DFT results

| Crystal | Space group | System | Theory | Remark | Result | measured |
|---|---|---|---|---|---|---|
| Zr3TiO8 | I-42m | neutral Ti interstitial, 24-atom cell, from the pure elements | LDA | doubtful: it includes the strain energy of another functional's geometry | energy of formation 0.3 eV | - |
| BiSb | P2₁/m | (010)-oriented surface, t_film = 11.2 Å | HSEsol | - | calculated bandgap energy 0.4 eV | - |
| NiCu₂ | - | (010)-oriented film, approximately 11 Å thick, with Ag on the outermost Cu sites | PBEsol | - | workfunction 4.8 eV | - |
| HfZrO4 | I-4m2 | neutral Zr vacancy, 30-atom cell | r2SCAN+D3(BJ) | - | calculated largest spacing between adjacent energy levels near the Fermi level 3.339 eV; calculated energy gap between occupied and unoccupied states 0.966 eV | - |
| Pb₂SeTe | R3̄m | (112̄0)-oriented surface, t_film = 4.4 Å | LDA | - | electron affinity 3.6 eV | - |
| InAlP2 | P-4m2 | Ge substituting for Al, 1 in 8 | r2SCAN | - | calculated largest spacing between adjacent energy levels near the Fermi level 0.964 eV; calculated energy gap between occupied and unoccupied states 0.000 eV | In0.5Al0.5P (zincblende random alloy, F-43m): smallest direct gap = 2.6 eV (film, low-temperature optical absorption) |
| NaMo3Se3 | P63/m | (0001) surface, 6.8 Å film | PBE | - | workfunction 4.2 eV | - |
| TiSSe | P3m1 | sheet, 3 layers | PBEsol | doubtful | workfunction 5.5 eV | - |